Simulation summary

| Compound | Symmetry | System | measured | Method | Remark | Result |
|---|---|---|---|---|---|---|
| Hf5C2N3 | I4/mmm | +2.4% uniaxial strain along [001] | - | PET-OMat-S (machine-learned potential) | - | E_strained − E_unstrained 8.789 meV atom⁻¹; uniaxial tensile stress (negative in compression) 9.401 GPa |
| α-Ti | P63/mmc | +1.5% uniaxial strain along [1-100] | - | WC | - | electronic density of states near the Fermi level (within about 0.2 eV) 1.117 states/eV per atom |
| face-centered cubic Pd | - | +1% uniaxial strain along [111] | unstrained Pd (Fm-3m): volume = 14.75 Å³/atom (diffraction) | PET-OMAD-S (machine-learned potential) | - | volume 14.6 Å^3/atom |
| Ge3Si3N8 | Imm2 | - | - | HSE06@PBE | - | calculated band gap 3.27 eV |
| ZrAl2BaO6 | R32 | at 6 GPa | - | rigid-ion Morse (force field) | - | volume 10.6 Å^3/atom |
| ZnCdO2 | P3m1 | -2% biaxial strain in the (0001) plane | - | HSE06 | - | calculated band gap 1.42 eV |
| Ti2LaKO6 | P4/mmm | on the lattice of KLaHf2O6 | - | r²SCAN | doubtful | harmonic mean of the directional hole effective masses 1.561 m₀ |
| RhGe | Pnma | +3.6% shear strain between [001] and [010] | - | PET-OMAD-S (machine-learned potential) | - | E_strained − E_unstrained 4.022 meV atom⁻¹; τ 2.459 GPa |
| Cr3Fe3Sn2 | P-6m2 | - | - | MACE-MPA-0 (machine-learned potential) | - | lowest optical phonon frequency at Γ (imaginary shown as negative) 84.31 cm-1 |
| BiSbS3 | - | free-standing 2D crystal, -0.75% uniaxial strain in its plane, at right angles to a shortest lattice vector | - | GGA-PBE | doubtful | electron affinity 5.24 eV |
| SnSi7 | R3m | +2% biaxial strain in the (0001) plane | - | GFN1-xTB (tight binding) | - | calculated band gap 0.28 eV |
| PtFeMn | Cm | - | - | SCAN | - | electronic density of states near the Fermi level (within about 0.4 eV) 0.845 states/eV per atom; highest spin magnetic moment among all atomic sites 3.532 Bohr magnetons |
| Bi2Pd | I4/mmm | - | a = 3.37, c = 12.96 Å (powder X-ray diffraction), density = 11.87 g/cm³ (β, X-ray density) | PBE+D3(BJ) | - | a-axis lattice constant 3.374 angstrom; c-axis length 12.68 angstrom; mass density 12.07 g/cm³; average nearest-neighbor distance ⟨d_NN⟩ 2.967 angstrom; shortest Bi nearest-neighbour distance 2.967 angstrom; longest center-to-vertex distance in the Bi coordination polyhedron 2.967 angstrom |
| ZrTiCrN3 | Imm2 | -2% biaxial strain in the (001) plane | - | GGA-PBE | - | volume 10.1 Å^3/atom |
| Ag2H2OTe | Pm | - | - | GGA-PBEsol | - | volume 16.0 Å^3/atom |
| CdPb3SeTe3 | Pmmm | - | - | GGA-PBEsol | - | a-axis lattice constant 4.413 angstrom; b lattice parameter 6.305 angstrom; c-axis length 8.784 angstrom; mass density 8.124 g/cm³; average nearest-neighbor distance ⟨d_NN⟩ 3.058 angstrom; shortest Pb nearest-neighbour distance 3.048 angstrom |
| PbSi2N4 | Cc | on the lattice of GeSi2N4 | - | HSE06@PBE | - | calculated band gap 3.01 eV |
| AlNiZr | P-62m | -1% biaxial strain in the (11-20) plane | - | GGA-PBE | - | electronic density of states near the Fermi level (within about 0.2 eV) 0.526 states/eV per atom; E_strained − E_unstrained 2.200 meV atom⁻¹; mean biaxial stress (tension positive) -2.333 GPa |
| NiCoSi4 | R-3m | -2.4% uniaxial strain along [0001], other dimensions held | - | vdW-DF-cx | - | calculated band gap 0.00 eV |
| τ-MnAl | P4/mmm | - | - | GGA-PBE | - | magnetic moment per atom 1.17 μB/atom |
| AlNiCu | Pmmm | - | - | PET-OMat-S (machine-learned potential) | without LO-TO splitting | ω_max(Γ) 392 cm-1 |
| MoSn2 | P6222 | - | - | HSE06@PBE | doubtful: the step to a band edge, which was taken from another method's bands, may not hold here | calculated band gap 0.58 eV |
| antifluorite Rb2Se | - | at 2 GPa | - | GGA-PBE | - | calculated band gap 2.02 eV |
| PtSe2 | - | free-standing 2D crystal, -2.4% uniaxial strain in its plane, at right angles to a shortest lattice vector | - | GGA-PBEsol | - | IP 5.54 eV |